Simulation summary

Sr2LaSbO6 (P2_1/c, #14) by an estimate of Ce³⁺'s light (r²SCAN+U ΔSCF and a learned potential's force constants) => estimated Ce³⁺ Stokes shift 0.26 eV, estimated FWHM of each of the two Ce³⁺ emission bands at 300 K 236 meV
EuMoO4 (I4_1/a, #88) by r²SCANh => calculated minimum direct band gap 0.68 eV, calculated band gap including spin-orbit coupling 0.62 eV, crystal density 6.10 g/cm³, energy relative to the most stable decomposition products -93 meV per atom
stannite Cu2ZnGeS4 (I-42m) by HSE06+D3 => calculated energy gap 1.86 eV [lab value: band gap 2.25 eV (stannite, 300 K, direct)]
TiSn15O32(211) (Fmmm, #69) by r2SCAN => surface energy γ 1.68 J m-2
ZnInGaS4(100) (I-4, #82) by r2SCAN => surface energy γ 0.59 J m-2
NaTi5Te10 (P-1, #2) by r²SCAN+rVV10 => formation energy from the elements -0.85 eV atom⁻¹
MgHfN2 (I41/amd), (001) surface by r2SCAN => electron affinity at the semilocal level 3.24 eV, VBM depth below vacuum (semi-local functional) 4.43 eV
SrPdIn6 (P4/mmm, #123) by r2SCAN => average volume per atom 26.0 Å3/atom
BeCdSi2As4 (I-4, #82), vanadium incorporated on the silicon sublattice by the study of a defect (r²SCAN, against HSE06's band edges) => mid-gap defect formation energy in the most favourable chemical-potential limit 0.78 eV
V3Te2 (I4/mmm, #139) by r2SCAN => formation energy from the elements -0.26 eV atom⁻¹
YCu4Si3 (P4/mmm), (101) surface by r2SCAN => WF 3.35 eV
Zr2MnFe3 (R-3m, #166) by r2SCAN => crystal density 7.41 g/cm³, energy relative to the most stable decomposition products 6 meV per atom, cohesive energy 4.95 eV atom⁻¹, total density of states (TDOS) at E_F 0.33 per eV per atom
antiperovskite Sr3SnO by HSE06 => calculated energy gap 0.16 eV
ScNiSn (P-62m) by r²SCAN+rVV10 => crystal elongation from the Wulff construction 1, particle flatness (Wulff model) 1.2, average surface energy γ_avg of the Wulff particle 1.53 J m-2, formation energy ΔE_f for a 5 nm crystallite -0.466 eV atom⁻¹, particle sphericity from the Wulff construction 0.94
Mg2VO3 (P-3m1), neutral O vacancy by r²SCAN+U => change in net magnetic moment per vacancy 0.00 Bohr magnetons
C6N4(010) (P2_1/c, #14) by r²SCAN+rVV10 => surface energy γ 0.18 J m-2
Fe2CoGa (F-43m, #216), dilute-limit Bi incorporation by r2SCAN => Bi solution energy E_sol 2.38 eV, solution energy of Bi referenced to its chemical potential at saturation 2.38 eV, change in supercell volume due to one Bi atom 11.2 Å^3
La2Ni4CuGe3(001) (P4mm, #99), slab: large by r2SCAN => E_ads of H2O (r2SCAN) -0.68 eV, E_ads of NH3 (r2SCAN) -0.62 eV, r2SCAN adsorption energy difference (H2O minus NH3) -0.055 eV
Ba3Er2O5I2 (I4/mmm, #139) by r2SCAN => formation energy from the elements -3.14 eV atom⁻¹
Sc3P2Se (P-3m1) by r2SCAN => average volume per atom 19.3 Å3/atom
Ge2SiSe6 (I-42d, #122) by r²SCAN+rVV10 => formation energy from the elements -0.37 eV atom⁻¹
Cu12Ga3Ge (P4/mmm, #123) by r2SCAN => bulk modulus 147 GPa
LaCo2Ge2 (I4/mmm, #139), double counting: fixed, kelvin: 600 by r²SCAN+DMFT at 600 K with a fixed double counting, paramagnetic => energy gap from paramagnetic DMFT 0.0 eV
Sr4Ti3O10 (I4/mmm), interstitial K by r2SCAN (remark: may include the filling of a band) => interstitial potassium binding energy -2.90 eV, insertion voltage V_ins (one K atom added) -2.90 V
Ti6C3O2(10-1) (C2/m, #12) by r2SCAN => WF 3.17 eV
Tl2HgSnTe4(110) (I-42m, #121) by r2SCAN => surface energy γ 0.17 J m-2
ThFe2Si2 (I4/mmm, #139) by r2SCAN => crystal density 8.08 g/cm³, energy relative to the most stable decomposition products -40 meV per atom, cohesive energy 5.46 eV atom⁻¹, total density of states (TDOS) at E_F 0.48 per eV per atom
Rb2Mo(O2)4(001) (P2_1/c, #14) by r²SCAN+rVV10 (remark: about 0.6 eV more on a face of like energy) => electron affinity at the semilocal level 2.94 eV, VBM depth below vacuum (semi-local functional) 4.87 eV
Lu2TlC (P6_3/mmc, #194) by r2SCAN => crystal density 11.20 g/cm³, energy relative to the most stable decomposition products -15 meV per atom, cohesive energy 5.15 eV atom⁻¹, total density of states (TDOS) at E_F 0.38 per eV per atom
Li2ZnGeO4 (Pc, #7) by HSE06 => net magnetization 0.00 μB per atom
AgAlTe2 (I-42d, #122) by DD-r²SCANH with spin-orbit coupling => calculated energy gap 2.22 eV [lab value: band gap 2.27 eV (chalcopyrite, 300 K)]
In8Al16O35(CO) (P1) by r2SCAN => net magnetization 0.00 μB per atom